First-principles data

According to r²SCAN+rVV10, Zr<sub>2</sub>CoCuSn<sub>2</sub> (I-42d, no. 122) has a surface energy weighted by Wulff facet area fractions of 2.10 J/m^2, a percentage area of the main crystallographic form in the equilibrium habit of 44 %, a flatness of the crystal's equilibrium form of 1, an elongation of the equilibrium morphology of 1.02, a degree of sphericity of the equilibrium crystal habit of 0.96 and a ΔE<sub>f</sub> (5 nm particle) of -0.234 eV/atom.
According to G0W0 with spin-orbit coupling, calcite-type indium borate (R-3c, no. 167) has a theoretical band gap of 5.7 eV. When InBO3 (R-3c) is measured, the band gap is 5.3 eV (calcite type, powder).
According to HSE06, boron nitride (P6<sub>3</sub>/mmc, no. 194) has a theoretical direct gap E<sub>g</sub>^dir of 5.42 eV. Measurements on BN (hexagonal (layered), P63/mmc) find a smallest direct gap of 6.42 eV (film, 300 K, photocurrent excitation spectroscopy).
At the r2SCAN level, a (10-10)-oriented Zr<sub>4</sub>GaC<sub>3</sub> surface (P6<sub>3</sub>/mmc, no. 194) shows a surface energy of 1.9 J/m^2.
At the HSE06 level, hafnium nickel tin half-Heusler shows a theoretical direct gap E<sub>g</sub>^dir of 1.50 eV and a theoretical band gap with SOC of 0.40 eV. Experimentally, it has a band gap of 0.22 eV (half-Heusler, approximate, undoped).
At the r2SCAN level, Zr<sub>7</sub>Pd<sub>3</sub> (P4/mmm, no. 123) shows a mass density of 7.84 g/cm^3, an energy relative to competing phases of 6 meV atom⁻¹, a cohesive energy of 5.65 eV/atom and a N(E<sub>F</sub>) of 0.67 per eV per atom. As measured, Zr0.7Pd0.3 (alloy, amorphous) has a density of 7.86 g/cm³.
At the a hydrogen-like model (on r²SCAN's band mass) level, a substitutional bismuth impurity at the cadmium site (Bi<sub>Cd</sub>) in CdZnSn<sub>2</sub>As<sub>4</sub> (I-4, no. 82) (remark: a hydrogen-like estimate) shows a HSE06 donor charge transition level below the conduction band minimum of 0.00 eV.
At the a search for hops corrected in HSE06 (with a learned potential, which alone relaxed some or all structures) level, BaCa<sub>2</sub>V<sub>2</sub>O<sub>8</sub> (R-3, no. 148) (ion: H, by: interstitial, directions: 3) shows an energy barrier for interstitial hydrogen migration in three dimensions with the HSE06 hybrid functional of 0.525 eV.
According to r2SCAN, a (100)-oriented Fe<sub>5</sub>Ni<sub>6</sub>Ga surface (Immm, no. 71) has a surface energy of 2.3 J/m^2.
At the r2SCAN level, ZrPdSn (Pnma, no. 62) shows a mass density of 8.84 g/cm^3, an energy relative to competing phases of 139 meV atom⁻¹, a cohesive energy of 5.07 eV/atom and a N(E<sub>F</sub>) of 0.12 per eV per atom. Measurements on ZrPdSn (AgAsMg type, F-43m) find a density of 8.32 g/cm³ (powder, X-ray density).
According to r²SCAN+rVV10, an interstitial copper atom (Cu<sub>i</sub>) in CsSmSiS<sub>4</sub> (P2<sub>1</sub>2<sub>1</sub>2<sub>1</sub>, no. 19) (remark: 4f moments left out) has a Cu binding energy (one added atom) of -2.27 eV, a volume change on inserting one Cu atom of 2.3 Å^3 and a net spin moment change of the simulation cell after inserting one copper atom of 1 μ_B.
According to r2SCAN, TmFe2Al (Pmma) has an atomic volume of 17 Å³ per atom.
At the r2SCAN level, Zr5Hg3 (I4/mcm) shows a ΔH<sub>f</sub> of -0.2 eV/atom.
At the r2SCAN level, an interstitial bromine atom (Br<sub>i</sub>) in dizirconium silicide (I4/mcm, no. 140) shows a Br binding energy (one added atom) of -3.38 eV, a volume change on inserting one Br atom of 26.5 Å^3 and a net spin moment change of the simulation cell after inserting one bromine atom of 0.00 μ_B.
At the r2SCAN level, Ag4CdGe2S7 (Cc) shows a bulk elastic modulus of 53 GPa.
According to RPBE, a (0001)-oriented Ta<sub>2</sub>Mo<sub>2</sub>C<sub>3</sub> surface (R-3m, no. 166) (slab: large) has a ΔE_CO* (RPBE) of -1.752 eV.
According to r²SCAN+U, NaFe(TeO<sub>3</sub>)<sub>2</sub> (Pbca, no. 61) has an atomic volume of 14 Å³ per atom. As measured, it has a volume of 13.78 Å³/atom (293 K, diffraction).
According to r2SCAN, Ni<sub>3</sub>Pt<sub>7</sub> (C2/m, no. 12) has a ΔH<sub>f</sub> of -0.1 eV/atom. As measured, Pt0.7Ni0.3 (alloy, Fm-3m) has a formation enthalpy of -7.238 kJ/mol (298 K, solid solution, from solid Pt and Ni).
According to r2SCAN, δ-tungsten carbide (spin polarisation off) has a ΔH<sub>f</sub> of -0.2 eV/atom. In the lab, WC (P-6m2) shows a formation enthalpy of -39 kJ/mol (298 K).
At the HSE06 level, Ag<sub>3</sub>Hf<sub>2</sub>F<sub>14</sub> (P-1, no. 2) shows a theoretical band gap of 2.9 eV.
At the r2SCAN level, W3Re (Fm-3m) shows a G of 168 GPa and a modulus of elasticity in tension of 432 GPa.
At the r²SCAN+rVV10 level, Y<sub>6</sub>GaSe<sub>5</sub> (C2/m, no. 12) shows a bulk elastic modulus of 78 GPa.
At the r2SCAN level, a (10-11)-oriented Fe<sub>3</sub>GaN surface (R-3m, no. 166) (remark: on the FeGa side of (10−11), next to Fe and Ga) shows an adsorption energy ΔE<sub>ads</sub> of H<sub>2</sub> dissociated into neighboring fragments, calculated with r2SCAN of -0.06 eV.
According to r2SCAN, hafnium disulfide (P-3m1, no. 164) has a total magnetic moment per atom of 0.0 Bohr magnetons per atom.
According to r²SCAN+rVV10, Sc3SbN2 (P63/mmc) has a bulk elastic modulus of 145 GPa.
At the r2SCAN level, tetragonal Co2HoSi2(0 0 1) surface (I4/mmm, tetragonal) (nonmagnetic calculation) shows a surface energy of 1.9 J/m^2.
At the RPBE level, a (20-1)-oriented Fe<sub>6</sub>BP surface (C2, no. 5) shows a RPBE molecular adsorption energy of N<sub>2</sub> of -0.29 eV.
At the r2SCAN level, Sc<sub>5</sub>As<sub>3</sub> (Pnma, no. 62) shows a specific surface energy of the easiest face in its most favourable termination of 1.11 J/m^2 and a Φ (lowest-energy face, lowest-energy termination) of 3.59 eV.
At the r2SCAN level, a dilute Sb solute in FeCo6 (C2/m) shows a ΔH<sub>sol</sub>(Sb) of 1.23 eV, a solution energy of Sb referenced to its chemical potential at saturation of 1.42 eV and a ΔV<sub>rel</sub>(Sb) of 8.5 Å^3.
At the r²SCAN (on a learned potential's structures, which DFT didn't relax again where its forces were small, with any size correction from that potential's own relaxations) level, RbPaO3 (Pm-3m) shows a 3D O vacancy migration barrier of 0.88 eV.
At the r2SCAN level, RbNi<sub>2</sub>F<sub>6</sub> (Fd-3m, no. 227) shows a G of 33 GPa and a modulus of elasticity in tension of 86 GPa.
According to r²SCAN+rVV10, Mg<sub>3</sub>Pd<sub>3</sub>Zn<sub>2</sub> (R3m, no. 160) has a G of 25 GPa and a modulus of elasticity in tension of 68 GPa.